[r2SCAN+U] orthorhombic MnNiCuO4 (Imma): mean atomic volume = 10 A^3/atom
[r2SCAN] tetragonal InLa2O2 (I4/mmm), (1 0 3) slab: specific surface energy = 0.7 J m⁻²
[r2SCAN+rVV10] orthorhombic Nd2O5C (Cmcm), (1 1 0) slab (remark: 4f levels left out): ionisation energy = 6.4 eV
[r2SCAN] rhombohedral Au7Ag6 (R-3m), (02-21) slab: specific surface energy = 0.8 J m⁻²
[HSE06] monoclinic In2Te2Se (Cc), temperature: 300: BTE-predicted c-direction phonon thermal conductivity κph at 300 K in HSE06 = 2.20 W/(m·K)
[r2SCAN] wurtzite CdSe: calculated electronic band gap = 1.1 eV [expt.: band gap 1.74 eV (300 K)]
[Boltzmann equation in the hybrid HSE06] triclinic Mo2RuSe4 (P-1), temperature: 300: direction-averaged lattice thermal conductivity κ_lat at 300 K from the HSE06 phonon BTE = 9.91 W/(m·K), lattice contribution to the thermal conductivity at 300 K, minimized over direction (Boltzmann equation, HSE06 hybrid functional) = 8.82 W/(m·K), κph anisotropy ratio (max/min, 300 K, HSE06-BTE) = 1.22, HSE06-BTE average phonon linewidth normalized by frequency at 300 K = 0.53 %, off-diagonal fraction κOD/κL at 300 K from phonon Boltzmann transport at the HSE06 level = 0.69 %
[r2SCAN, with a core hole] orthorhombic AlGa2Y6 (Immm), element: Al: mean EB(Al 2p3/2) with the core hole included = 71.85 eV, largest Al 2p3/2 core-level shift between any two sites = 0.11 eV
[DD-r2SCANH with spin-orbit coupling] monoclinic Ti2BaO5 (C2): lowest direct band-to-band transition energy minus band gap in DD-r2SCANH = 0.52 eV
[r2SCAN] cubic GaNbOs2 (Fm-3m): mass density = 15.10 g cm⁻³, E_hull (compound itself excluded from the hull) = -47 meV atom⁻¹, cohesive energy = 6.69 eV atom⁻¹, N(EF) = 0.06 per eV per atom
[r2SCAN] tetragonal RhTc8 (I4/mmm), (1 0 0) slab: electron work function = 4.3 eV
[r2SCAN's bands fitted to HSE06's (with spin-orbit coupling)] tetragonal AuMgCuSiTe4 (I-4): E_CBM − E_VBM of the bands used (HSE06+SOC) = 1.24 eV
[r2SCAN, from the optical spectrum] triclinic Fe13Si2 (P-1): free-carrier plasma energy = 4.43 eV
[r2SCAN, from the optical spectrum] rhombohedral Th2GeBr2 (R-3m): free-carrier plasma energy = 2.99 eV
[r2SCAN+rVV10] monoclinic ordered Mg0.8Hg0.2S (C2/m): magnetization M = 0.0 Bohr magnetons per atom
[r2SCAN] orthorhombic Ho3P2S (Immm): mass density = 7.50 g cm⁻³, E_hull (compound itself excluded from the hull) = -7 meV atom⁻¹, N(EF) = 0.23 per eV per atom
[HSE06] Y3AlO6 (Cmc21), temperature: 300: BTE-predicted c-direction phonon thermal conductivity κph at 300 K in HSE06 = 5.88 W/(m·K)
[the RPA on the rivals' mixture (on r2SCAN's orbitals)] rhombohedral PtHo2Br2 (R-3m): RPA energy with respect to decomposition products = 48 meV atom⁻¹
[perturbation theory (r2SCAN)] CaFe2O4-type Y2SrO4: electronic dielectric constant supplied to AMSET = 3.9
[r2SCAN+rVV10] rhombohedral Sn3Se4 (R-3m): shear modulus G = 14 GPa, Young modulus = 38 GPa
[phonons at Γ and the response to a field (r2SCAN)] chalcopyrite InAgS2 (I-42d), temperature: 600, bands: hse06, carriers: electrons, doping: 19: static dielectric constant used in AMSET = 9.7, effective polar phonon energy = 34 meV
[r2SCAN] orthorhombic CuRhCa (Pnma): bulk elastic modulus = 87 GPa
[r2SCAN] triclinic Gd2Ge2O7 (P1): mean atomic volume = 13 A^3/atom [expt.: volume 13.02 Å³/atom (diffraction)]
[r2SCAN] Al2SiSe (I-42d): lattice contribution to the thermal conductivity at 300 K, maximized over direction (Boltzmann equation, r2SCAN functional) = 18.38 W/(m·K)
[r2SCAN+U] tetragonal CrBa3O5 (I4/mcm): E_form = -2.8 eV atom⁻¹
[HSE06] monoclinic ordered AgGaSe0.5S1.5 (C2): mean atomic volume = 23 A^3/atom
[r2SCAN+U] hexagonal Mo3Ni2O8 (P6_3mc): min. optical phonon freq. (Γ point) = 55 cm-1
[AMSET without the carriers' screening of phonons (r2SCAN's bands fitted to HSE06's, with spin-orbit coupling)] tetragonal Au4GeO4 (P4_2/n): fraction of hole scattering due to polar phonons in the pure crystal at 600 K = 77 %, AMSET p-type PF_best/PF_worst at 600 K and the optimal doping for the best axis = 2.6, (S²σ)_max for hole doping along the highest-PF axis (AMSET, T = 600 K) = 14.2 μW/(cm K²), electrical conductivity σ computed with AMSET for 10¹⁹ cm⁻³ hole doping at 600 K = 10 S/cm, μp from AMSET at 600 K and 10¹⁹ holes/cm³ = 6 cm²/(V s)
[phonons at Γ and the response to a field (r2SCAN)] monoclinic GaLaTe2 (P2_1/m): static dielectric constant used in AMSET = 31.8, effective polar phonon energy = 17 meV
[r2SCAN+rVV10] rhombohedral ordered Bi2Se1.5S1.5 (R3m): shear modulus G = 21 GPa, Young modulus = 53 GPa
[HSE06] Tl2MnSnSe4 (I-42m): calculated electronic band gap = 1.1 eV
[r2SCAN+U] monoclinic Li4NiFe3P4O16 (Pm): maximum local magnetic moment = 3.45 μB, magnetisation μ0M = 0.08 T, min(E_non-FM) − EFM = -12 meV per magnetic atom